Calculated properties

- ReSe8TaW2 in Pmm2, no. 25: PBE+D3(BJ) density of states within about 0.4 eV of the Fermi level 0.368 states/eV per atom, spin polarisation near the Fermi level 2.88 %, largest spin moment on one atom 0.142 μB
- α-Si2Th, (110) surface plane, 5.8 Å thick: DFT-PBEsol work function 3.74 eV
- SiO2 in Pna21: Vashishta (force field) volume 14.1 Å³ per atom; vs experimental value: SiO2 (P3221): volume = 12.56 Å³/atom (298 K, diffraction)
- hexagonal La2O3 in P-3m1, (001) surface, 18.1 Å film: DFT-PBE ionization energy 5.46 eV
- IrMgMn2 in Ama2, no. 40: MACE-MPA-0 (machine-learned potential) (remark: not the ground state) formation energy -0.03 eV per atom
- GeSb2Se2Te2 in R3m, no. 160, sheet, 2L: MS2 (remark: doubtful: the gap is so narrow that the bands may be crossed or inverted) calculated band gap 0.09 eV
- SnPS3 in R-3, sheet, 2 layers: PBE0@PBE ionization energy 6.41 eV
- AuI in P42/ncm: r2SCAN+rVV10 hole mass (harmonic mean over directions) 0.518 m_e
- AlGa5In2N8 in Pm, no. 6, neutral Ga self-interstitial (Ga_i), 32 atoms per supercell, pure elements as reference: MACE-MPA-0 (machine-learned potential) formation energy 5.05 eV
- MoS2Se2Ta in P3m1, no. 156, neutral Se-on-S antisite (Se_S) (next to 3 Ta), periodic cell with 24 atoms: PBE+D3(BJ) (remark: doubtful) density of states within about 0.4 eV of the Fermi level 0.350 states/eV per atom
- Ni2P in P-62m, neutral Ni vacancy (4-fold site), 27-atom cell: LAK density of states within about 0.4 eV of the Fermi level 0.489 states/eV per atom
- AlGa2In3Se4Te2, sheet: DFT-r2SCAN mean distance to the nearest neighbour 2.547 Å, height between the outermost atoms 5.510 Å, lattice constant a 3.992 Å, lattice constant b 20.73 Å, mean distance from Ga to its 4 nearest neighbours 2.560 Å, mean distance from Al to its 4 nearest neighbours 2.510 Å
- ordered Al0.5Ga0.5As in I-4m2, no. 119, Si atom occupying an Al lattice site (Si_Al), site fraction 1/8: DFT (LDA) (remark: doubtful) net spin moment of the cell 0.002 μB, largest spin moment on one atom 0.000 μB
- Ge4PbSi3 in Amm2, no. 38, In atom occupying a Pb lattice site (In_Pb), site fraction 1/4: DFT-PBE lattice constant a 4.036 Å, lattice constant b 8.243 Å, lattice constant c 11.68 Å, mean distance from the doped site to its 4 nearest neighbours 2.587 Å, change in volume per atom -0.718 %
- ordered Si0.5Sn0.5 in Ama2, no. 40, (100) surface plane, 6.3 Å thick hydrogen-passivated film: PET-OMat-S (machine-learned potential) surface energy relative to the bulk and H2 molecules 0.087 J/m²
- GeS2Se4Sn2 in Cm, no. 8, sheet, 2L: PET-MAD-S 1.6+D3(BJ) (machine-learned potential) cleavage energy 0.34 J/m²